## BaH2Ni3V2O10 [R-3m]
HISS results
remark: not the ground state
calculated largest Eg near the Fermi energy: 4.522 eV
calculated highest occupied to lowest unoccupied eigenvalue gap: 4.522 eV
maximum local spin moment: 1.749 Bohr magnetons

## delafossite AgInO2 [R-3m], Sb substituting for In, 25% Sb
HSE06 results
calculated largest Eg near the Fermi energy: 1.646 eV
calculated highest occupied to lowest unoccupied eigenvalue gap: 1.646 eV
lab value: undoped AgInO2 (3-layer polytype, R-3m): band gap = 2.1 eV (powder, diffuse reflectance)

## Zn2Cd2MgO5 [Cm]
HSE06 results
calculated largest Eg near the Fermi energy: 1.974 eV
calculated highest occupied to lowest unoccupied eigenvalue gap: 1.974 eV

## MgRa2F6 [I4/mmm], V(Ra)[0] defect, 45 atoms per supercell
DD-RSH-CAM results
remark: doubtful: the run may have ended in a false, metastable or unconverged electronic or spin state
calculated largest Eg near the Fermi energy: 7.254 eV
calculated highest occupied to lowest unoccupied eigenvalue gap: 0.000 eV

## VTa2O6 [P-31m], H(i)[0] defect, 27 atoms per supercell
HSE06 results
calculated largest Eg near the Fermi energy: 1.534 eV
calculated highest occupied to lowest unoccupied eigenvalue gap: 1.534 eV
total spin moment ms of the cell: 8 Bohr magnetons
maximum local spin moment: 2.647 Bohr magnetons

## KTlSe2 [I4/mcm]
AM05 results
calculated largest Eg near the Fermi energy: 1.098 eV
calculated highest occupied to lowest unoccupied eigenvalue gap: 1.098 eV

## ZnCdMg2Te4 [I-42m], V(Zn)[0] defect, 32 atoms per supercell
HISS results
remark: doubtful: the k-mesh, or the interpolation on it, may be too coarse
calculated largest Eg near the Fermi energy: 1.964 eV
total spin moment ms of the cell: 2 Bohr magnetons
maximum local spin moment: 0.318 Bohr magnetons

## Cu2ZnSiSTe3 [Cm], Cd substituting for Zn, 1 in 4
optB88-vdW results
calculated largest Eg near the Fermi energy: 0.309 eV
calculated highest occupied to lowest unoccupied eigenvalue gap: 0.309 eV

## Sc2InGa2N5 [R-3m], neutral Sc vacancy, 40-atom cell
PBEsol results
calculated largest Eg near the Fermi energy: 1.169 eV
calculated highest occupied to lowest unoccupied eigenvalue gap: 0.000 eV

## GaInN2 [Pc]
HSE06 results
calculated largest Eg near the Fermi energy: 1.656 eV
calculated highest occupied to lowest unoccupied eigenvalue gap: 1.656 eV
lab value: In0.5Ga0.5N (alloy, wurtzite, P63mc): band gap = 1.75 eV (film, 295 K, optical absorption)

## wolframite-type MoNiO4 [P2/c]
HISS results
remark: not the ground state
calculated largest Eg near the Fermi energy: 3.518 eV
calculated highest occupied to lowest unoccupied eigenvalue gap: 3.518 eV
maximum local spin moment: 1.761 Bohr magnetons
lab value: band gap = 1.7 eV (polycrystal, 295 K, optical reflectance edge); MoNiO4 (C2/m): ordered moment = 1.45 μB (for Ni, 1.5 K, neutron powder diffraction)

## palmierite-type Nb2Ba3O8, Hf(Nb) defect, substitution level 1/4
r2SCAN+D3(BJ) results
calculated largest Eg near the Fermi energy: 4.907 eV
calculated highest occupied to lowest unoccupied eigenvalue gap: 0.000 eV

## Ba3SiO5 [I4/mcm]
r2SCAN results
calculated largest Eg near the Fermi energy: 4.009 eV
calculated highest occupied to lowest unoccupied eigenvalue gap: 4.009 eV

## VRbBr3 [P63/mmc], Vac(Rb)[0] defect, 30 atoms per supercell
HSE06 results
calculated largest Eg near the Fermi energy: 2.520 eV
total spin moment ms of the cell: 17 Bohr magnetons
maximum local spin moment: 2.461 Bohr magnetons

## Hf2Se3Te [Pm], Cl(Se) defect (site 2 of 3), substitution level 1/12
mBEEF results
calculated largest Eg near the Fermi energy: 0.271 eV
calculated highest occupied to lowest unoccupied eigenvalue gap: 0.000 eV

## chalcopyrite AlGaAs2, Ga(As)[0] defect, 40 atoms per supercell
HSE06 results
calculated largest Eg near the Fermi energy: 0.744 eV
total spin moment ms of the cell: 2 Bohr magnetons
maximum local spin moment: 0.298 Bohr magnetons